First-principles data

LiCuS in P-6m2 by PBEsol => computed VBM–CBM gap 0.00 eV; vs experiment: LiCuS (phase not stated): optical gap 2.5 eV (assuming forbidden direct transition, sputtered film, optical transmission and reflection)
EuLiSF in P4/nmm by HSE06 => computed VBM–CBM gap 2.55 eV
HgTl2PbCl4 in C2/m by PBE0+SOC => computed VBM–CBM gap 3.22 eV
WN2 in Fd-3m by sX-LDA => computed VBM–CBM gap 0.97 eV
HfZr3Zn2N2 in Cm by HSE06 => computed VBM–CBM gap 0.00 eV
BaCaMg in I4mm, +1% (110) biaxial strain by MS1 => computed VBM–CBM gap 0.00 eV
delafossite CuAlO$_2$ in R$\bar{3}$m by HSE03 => computed VBM–CBM gap 3.21 eV
MgBiO$_3$ in R$\bar{3}$ by HISS => computed VBM–CBM gap 2.72 eV
Cu$_2$InGaTe$_4$ in I$\bar{4}$2m, +1.5% (001) biaxial strain by WC => computed VBM–CBM gap 0.00 eV; vs experiment: Cu2InGaTe4 (alloy, I-42d): band gap 1.27 eV (film, optical absorption)
NbSi$_5$C$_4$Ge$_2$ in P3m1 by HSE06 => computed VBM–CBM gap 0.00 eV
BaAs$_2$Sb in C2/m by HSE06 => computed VBM–CBM gap 0.69 eV
MgGaAlSeSTe$_2$ in P1, +1.5% (010) biaxial strain by PBEsol => computed VBM–CBM gap 1.72 eV
TaMoN$_2$ in Pmn2$_1$ by LAK => computed VBM–CBM gap 0.00 eV
YScIn$_2$N$_4$ in Pmm2, uniaxial [001] strain of -1% by DD-RSH-CAM => computed VBM–CBM gap 2.47 eV
YGa$_2$Si$_2$ in C2/m by LDA+SOC => computed VBM–CBM gap 0.00 eV
Fe3Si in Fm-3m by rMS-RPBEl => computed VBM–CBM gap 0.00 eV; vs experiment: band gap 0 eV (metallic, no gap)
CuInSiS4 in I-4 by MS0 => computed VBM–CBM gap 1.83 eV
AcCuF6 in C2/m, at 10 GPa by PBEsol => computed VBM–CBM gap 0.88 eV
MgPdCuGa in F$\bar{4}$3m by LDA (VWN) => computed VBM–CBM gap 0.00 eV
TaP in Pnma by GAM (remark: doubtful: it relaxed to a cell whose proportions differ from the given one's by over 8%) => computed VBM–CBM gap 0.00 eV; vs experiment: TaP (I41md): band gap 0 eV (metallic, no gap)
AgCuCdSiTe$_4$ in I$\bar{4}$, +2% (110) biaxial strain by mBEEF => computed VBM–CBM gap 0.54 eV
NbIn$_2$ in P4/mmm by HSE06 => computed VBM–CBM gap 0.00 eV
Nb$_2$PdSi$_2$ in Immm, uniaxial [100] strain of +0.75% by HSE06 => computed VBM–CBM gap 0.00 eV
NaCl-type CrC by WC => computed VBM–CBM gap 0.00 eV